First-principles data

## Cr7Ga3 [C2/m]
r²SCAN results
remark: doubtful
net magnetic moment: 0.28 μB per atom

## Mn3Sn [P63/mmc], under +3.6% shear between [0001] and [1-100]
LDA results
net magnetic moment: 1.08 μB per atom

## Ru9Co [P-6m2]
r²SCAN results
net magnetic moment: 0.18 μB per atom

## MnFeZrGe2 [I-4m2], at 3 GPa
LDA results
net magnetic moment: 0.67 μB per atom

## YCo3 [R-3m]
SCAN results
net magnetic moment: 0.97 μB per atom
observed: saturation moment per atom 0.38 μB (crystalline, average Co moment)

## Mn5Co6Al [Cmmm]
BEEF-vdW results
net magnetic moment: 1.67 μB per atom

## CuZnS2O8 [C2/m], +0.75% equibiaxial strain in (001)
HSE results
net magnetic moment: 0.08 μB per atom

## WFe2Ni5 [I4/mmm]
r²SCAN results
net magnetic moment: 0.73 μB per atom

## NbCo2 [P63/mmc], (0001) biaxial strain, ε∥ = +1.6%, ε⊥ = 0
rVV10 results
net magnetic moment: 0.29 μB per atom

## AlVO3 [C2/m], ↑↑↓ spin order
r²SCAN results
net magnetic moment: 0.13 μB per atom

## Eu4Sb2O [I4/mmm], (001) biaxial strain, ε∥ = +2.4%, ε⊥ = 0
GGA-PBEsol results
net magnetic moment: 4.00 μB per atom

## TiAlSe3 [Pnma]
GGA-PBEsol results
net magnetic moment: 0.20 μB per atom

## Mn2CoSn [F-43m]
LDA results
net magnetic moment: 0.75 μB per atom
observed: saturation moment per atom 0.745 μB (polycrystal, 5 K, SQUID)

## TiZrVTe6 [Cm], +1.6% biaxial strain in the (001) plane
r2SCAN+rVV10 results
net magnetic moment: 0.20 μB per atom

## FeS2I [C2/m], (001) biaxial strain, ε∥ = +4.5%, ε⊥ = 0
GGA-PBEsol results
net magnetic moment: 0.00 μB per atom

## Zn7CuO8 [P4/mmm], -2% equibiaxial strain in (110)
r²SCAN results
net magnetic moment: 0.06 μB per atom

## Ti2PtAl3 [P63/mmc]
vdW-DF-C09 results
net magnetic moment: 0.12 μB per atom

## CrAs2Se6 [R3], +0.8% equibiaxial strain in (0001)
LDA results
remark: doubtful: the run may have ended in a false, metastable or unconverged electronic or spin state
net magnetic moment: 0.00 μB per atom

## Hf2FeZn [P4/mmm]
GGA-PBEsol results
net magnetic moment: 0.10 μB per atom

## β-oxygen
r²SCAN results
net magnetic moment: 1.00 μB per atom

## RhMnNi2Se8 [C2/m]
rVV10 results
remark: not the ground state
net magnetic moment: 0.22 μB per atom

## C6H23N3NiO7Se [P-1]
B3LYP results
net magnetic moment: 0.05 μB per atom

## K5FeO4 [Pmmn]
r²SCAN results
net magnetic moment: 0.50 μB per atom

## cupric chromate [Cmcm], under uniaxial strain of -0.8% in the [100] direction
r²SCAN results
net magnetic moment: 0.17 μB per atom